Q: What does r2SCAN give for Sc2V2AsP3O16 (space group Cm) (spins alternating (001) planes)?
A: The volume per atom is 11.5 Å3/atom.

Task: estimate the LDA result for SO2 (space group P42/mnm).
Answer: volume per atom 10.2 Å3/atom
Experiment gives SO2 (Aea2) a volume of 18.45 Å³/atom (143 K, diffraction).

Q: What does PBEsol give for V2Ni3 (space group #139)?
A: The volume per atom is 11.2 Å3/atom.

Q: What does r2SCAN give for orthorhombic SrCuO2 (uniaxial strain ∥ [001]: -1.2%)?
A: The volume per atom is 14.2 Å3/atom.

Task: estimate the r2SCAN result for NiAuPd3Al (space group #187).
Answer: volume per atom 14.8 Å3/atom

Task: estimate the r2SCAN result for rhombohedral diindium trioxide.
Answer: volume per atom 12.8 Å3/atom
As measured, it has a volume of 12.61 Å³/atom (diffraction).

Q: What does PBEsol give for SrCaPd2Cd4Si2 (space group #5)?
A: The volume per atom is 21.1 Å3/atom.

Task: estimate the r2SCAN result for CeFeGa2 (space group #63).
Answer: volume per atom 18.0 Å3/atom

Q: What does PET-OMat-S (machine-learned potential) give for Pb2BeSTe2 (space group #139) (at a pressure of 4.5 GPa)?
A: The volume per atom is 27.3 Å3/atom.

Q: What does r2SCAN give for RhPtAgAl (space group #216) (at a pressure of 5 GPa)?
A: The volume per atom is 14.7 Å3/atom.

Q: What does r2SCAN give for CoIn2 (space group Fddd) (at 7.5 GPa)?
A: The volume per atom is 16.9 Å3/atom.
As measured, CoIn2 (Fddd) at ambient pressure has a volume of 18.46 Å³/atom (diffraction).

Q: What does GFN1-xTB (tight binding) give for Bi2Te3 (space group Fdd2) (-1% biaxial strain in the (100) plane) (remark: doubtful: it relaxed to a cell whose proportions differ from the given one's by over 8%)?
A: The volume per atom is 28.7 Å3/atom.
When unstrained Bi2Te3 (R-3m) is measured, the volume is 33.87 Å³/atom (diffraction).

Q: What does SevenNet-l3i5 (machine-learned potential) give for Ti6CoPd (space group #139) (remark: doubtful: it relaxed to a cell whose proportions differ from the given one's by over 8%)?
A: The volume per atom is 15.6 Å3/atom.

Q: What does PBEsol give for Mg2HfGeO6 (space group R3) (R3 order with 23% unlike pairs)?
A: The volume per atom is 10.5 Å3/atom.

Task: estimate the GFN1-xTB (tight binding) result for In2GaN3 (space group P-4m2).
Answer: volume per atom 15.6 Å3/atom

Task: estimate the r2SCAN result for WFeNi6 (space group P4/mmm).
Answer: volume per atom 11.2 Å3/atom